Compound & Symmetry & Theory & Remark & Result & measured \\
\hline
As$_4$BGa$_2$In & P3m1, trigonal & PET-OMat-S (machine-learned potential) & - & lowest optical phonon at the zone centre (negative if imaginary) 41.95 cm⁻¹ & - \\
Ga$_2$O$_3$ & P$\bar{3}$m1, trigonal & SevenNet-l3i5+D3(BJ) (machine-learned potential) & doubtful: it relaxed to a cell whose proportions differ from the given one's by over 8% & formation energy -1.8 eV per atom & Ga2O3 (monoclinic, C2/m): formation enthalpy = -2.2576 eV/atom (298 K) \\
AsBiMg$_3$ & Cmme, orthorhombic & PET-OMat-S (machine-learned potential) & - & volume 27 Å³ per atom & - \\
Al$_2$Cu & P4/mmm, tetragonal & AM05 & - & volume 16 Å³ per atom & Al2Cu (I4/mcm): volume = 14.96 Å³/atom (diffraction) \\